Simulation summary

1. InGaMgO4 (R3m), +1.6% biaxial strain in the (0001) plane: revTPSS V/N 12.0 A^3/atom
2. La6FeCoSn2 (I4mm): DFT (PBEsol) calculated bandgap 0.00 eV
3. V4WIn3 (P4/mmm): DFT (PBEsol) near-Fermi-level density of states (DOS, window half-width ≈ 0.2 eV) 1.180 states/eV per atom, spin polarization near EF 12.17 %, largest atomic spin magnetic moment 0.421 μB
4. Sc2IrCo (P4/mmm): WC total magnetic moment per atom 0.06 μ_B/atom
5. Ba2CuSi2O7 (P-421m), at 6 GPa: r²SCAN+rVV10 V/N 14.3 A^3/atom; vs measured: Ba2CuSi2O7 (P-421m) at ambient pressure: volume 15.19 Å³/atom (diffraction)
6. Ti2FeIr2CuGa2 (P-4m2), -0.5% biaxial strain in the (001) plane: MACE-MPA-0 (machine-learned potential) V/N 13.7 A^3/atom
7. Li2SiSeO6 (R3), on the lattice of Li2SiTeO6: DFT (PBEsol) elastic constant C13 -2.96 GPa, elastic constant C33 77.92 GPa, elastic constant C44 14.54 GPa, ν (Hill average) 0.230
8. tetragonal molybdenum monoboride, +1% uniaxial strain along [001]: vdW-DF2 V/N 11.0 A^3/atom; vs measured: unstrained MoB (I41/amd): volume 10.23 Å³/atom (diffraction)